AlI3 (P21/c): theory against experiment

Formation energy. Calculations give -0.83 eV/atom with RPA, on the r2SCAN+rVV10 structure, -0.58 eV/atom with revPBE+D3, -0.794 eV/atom with HSE, -0.595 eV/atom with LDA, -0.772 eV/atom with r²SCAN, -0.634 eV/atom with optB86b-vdW, -0.803 eV/atom with PBE0, -0.737 eV/atom with r2SCAN-L, -0.721 eV/atom with SCAN, -0.74 eV/atom with r2SCAN+D3, -0.606 eV/atom with GGA-PBEsol, -0.675 eV/atom with GGA-PBE, -0.704 eV/atom with LAK and -0.619 eV/atom with rVV10. In the lab it is -310.2 kJ/mol, or -0.8038 eV/atom (formation enthalpy, 298 K).

Density. Calculations give 3.98 g/cm³ with r2SCAN+D4 and 4.13 g/cm³ with r2SCAN+rVV10. Experiment gives 3.98 g/cm³ (288 to 298 K) and 3.95 g/cm³.

Cohesive energy. Calculations give 2.76 eV/atom with r2SCAN+rVV10, 2.52 eV/atom with RPA, on the r2SCAN+rVV10 structure, 2.71 eV/atom with diffusion Monte Carlo, on the r2SCAN+rVV10 structure and 2.61 eV/atom with r²SCAN. Experiment gives 2.46 eV per atom (heats of formation) and 209 kcal/mol, or 2.27 eV per atom (298 K).

Volume. Calculations give 38.72 Å³/atom with HSE06+D3, 48.43 Å³/atom with MACE-MPA-0 (a learned potential that was trained on PBE), at its own relaxed structure and not DFT's, 41.76 Å³/atom with GGA-PBEsol, 54.77 Å³/atom with GGA-PBE, 40.57 Å³/atom with optB86b-vdW, 40.93 Å³/atom with r2SCAN+rVV10, 43.92 Å³/atom with PET-MAD (a learned potential that was trained on r2SCAN), at its own relaxed structure and not DFT's, 52.26 Å³/atom with HSE, 41.89 Å³/atom with r2SCAN+D3, 37.3 Å³/atom with LDA, 52.49 Å³/atom with PBE0, 42.54 Å³/atom with r2SCAN+D4, 46.89 Å³/atom with MS2 and 45.19 Å³/atom with r²SCAN. In the lab it is 41.17 Å³/atom (diffraction).